DFT results

According to PBE, CdPbSSe (R3m, No. 160) has a V/N of 25.1 Å3/atom.

According to LDA, Cd3ZnSe4 (Pm) has a speed of sound (shear waves, polycrystal) of 1.803 km/s and a ΘD (elastic) of 203.9 K.

At the PBE+D3(BJ) level, InGa₅Al₂Se₈ (P3m1, No. 156) shows a V/N of 25.1 Å3/atom.

According to r²SCAN, rock-salt PbTe (Fm-3m) has a V/N of 34.7 Å3/atom. Experimentally, PbTe (Fm-3m) has a volume of 33.60 Å³/atom (diffraction).

At the PBE level, Co₄Pd (Immm, No. 71) shows a total magnetic moment per atom of 1.43 μB per atom.

At the SCAN level, SnSi3C2Ge2 (Amm2) (at 6 GPa) shows an electronic density of states near the Fermi level (within about 0.2 eV) of 0.191 states/eV per atom.

At the PET-MAD-S 1.6+D3(BJ) (machine-learned potential) level, cubic Ba₂BiTaO₆ (uniaxial [001] strain of +1.5%, laterally clamped) shows a softest optical mode frequency at q = 0 (negative if unstable) of -145.4 cm⁻¹.

At the PBE+U level, Ni2Sn2O7 (Fd-3m) shows a unit cell dimension a of 9.825 Å.